Computed values

Crystal & Space group & System & Functional & Result & lab value \\
\hline
GaAlSb2 & R3m & (11-20) surface, 6.6 Å film & HSE06@PBE & ionisation energy 5.03 eV & - \\
GaS & #166 & two-dimensional crystal, 3 layers thick & HSE06@PBE & theoretical E$_{gap}$ 2.63 eV & GaS (3-layer polytype, R-3m): band gap = 2.55 eV (film, room-temperature photoluminescence) \\
TiPdSi$_2$ & #31 & (100) surface, slab thickness = 7.8 Å & DFT (PBEsol) & work function Φ 4.48 eV & - \\
brannerite-type CdV$_2$O$_6$ & - & (010) surface, slab thickness = 3.5 Å & DFT (PBEsol) & mean NN distance 1.754 Å; separation of the film's two opposite outermost atomic planes 2.568 Å; minimum distance between any two atoms 1.674 Å & - \\
CaCo$_2$P$_2$ & #139 & - & DFT (PBE) & average DOS within approximately ±0.4 eV of the Fermi level 0.597 states/eV per atom; spin polarization P close to the Fermi level 13.70 %; maximum spin magnetic moment on a single atom 0.564 μ_B & ordered moment = 0.32 μB (collapsed tetragonal, powder, for Co, neutron diffraction) \\
ordered YInSc$_2$Al$_{1.5}$Ga$_{0.5}$N$_6$ & #5 & - & MACE-MPA-0 (machine-learned potential) & E$_{form}$ -1.10 eV per atom & - \\
rock-salt TiN & Fm-3m & - & RPBE & average DOS within approximately ±0.2 eV of the Fermi level 0.407 states/eV per atom; average Fermi velocity 7.243 10⁵ m/s & - \\
CdPbSSe & #160 & neutral sulfur monovacancy (V$_{S}$), 28-atom supercell, elemental reference states & DFT (PBEsol) & energy of formation 2.16 eV & - \\
MgSn2Br6 & P-31m & - & MACE-MPA-0 (machine-learned potential) & volume per atom 32.9 Å³/atom & - \\
rhombohedral KNbO3 & R3m & - & HSE06@PBE & theoretical largest gap near E$_F$ 4.151 eV; theoretical energy of the lowest unoccupied state relative to the highest occupied state 4.151 eV & - \\
TiMoN & #119 & - & MACE-MPA-0 (machine-learned potential) & c$_{44}$ 86.82 GPa; isotropic Poisson ratio (VRH) 0.319; longitudinal sound velocity v$_l$ (polycrystalline) 6.585 km s⁻¹; transverse wave speed c$_T$ in a polycrystalline solid 3.394 km s⁻¹; Debye temperature Θ$_D$ from the average sound velocity 491.4 K & - \\
Y$_2$C & - & (11-20) thin film, roughly 7 Å in thickness, outermost Y sites occupied by Lu & DFT (PBE) & mean NN distance 2.271 Å; out-of-plane distance between the outermost atoms 5.214 Å; distance from a substituent to the closest unsubstituted atom of the slab 2.259 Å & - \\